crystal	space group	case	theory	remark	highest phonon wavenumber at q = 0 (without LO–TO splitting) [cm⁻¹]	experiment
InGa3AsSb3	R3m	-	r2SCAN	without LO-TO splitting	248	-
tetragonal Lu2Ba2O5	P4/mmm	ε_biax = +3% in the (001) plane	PBEsol	without LO-TO splitting	744	-
monoclinic Al3CuIrW	P2/m	-	PBEsol	without LO-TO splitting	380	-
tetragonal CuAuSrGe2	I-4m2	ε_biax = +1.5% in the (001) plane	HSE12	without LO-TO splitting	226	-
orthorhombic CdSiPBi	I212121	+1.2% [010] uniaxial strain	PBEsol	without LO-TO splitting	413	-
monoclinic SnPb5Te6	C2/m	ε_biax = +1.5% in the (100) plane	r2SCAN	without LO-TO splitting	105	-
tetragonal ZnRb2Cl4	I4/mmm	cell parameters taken from Rb2CdCl4	PBEsol	without LO-TO splitting	251	-
Cd2AgAlTe4	I-42m	-	r2SCAN	without LO-TO splitting	300	-
delafossite CuYO2	R-3m	+1% [11-20] uniaxial strain	r2SCAN	without LO-TO splitting	678	-
1T-HfS2	-	pressurized to 1 GPa	r²SCAN+D3(BJ)	without LO-TO splitting	345	HfS2 (1T, P-3m1) at ambient pressure: highest zone-centre phonon = 337.4 cm⁻¹ (single crystal, 300 K, Raman scattering)
tetragonal Al4NPAs2	P-42m	-	PET-MAD-S 1.6 (machine-learned potential)	without LO-TO splitting	507	-
RuPt	P4/mmm	-	optB88-vdW	without LO-TO splitting	199	-
tetragonal PdCa2H4	I4/mmm	-	PBEsol	without LO-TO splitting	1776	-
tetragonal Zn3BeO4	I-42m	pressurized to 7.5 GPa	HSE06	without LO-TO splitting	720	-
orthorhombic NbW2VSi4	Pmm2	-	PET-OMat-S (machine-learned potential)	doubtful: it relaxed to a cell whose proportions differ from the given one's by over 8%; without LO-TO splitting	427	-
FePtNi10	C2/m	-0.8% uniaxial strain along [010]	r2SCAN	without LO-TO splitting	289	-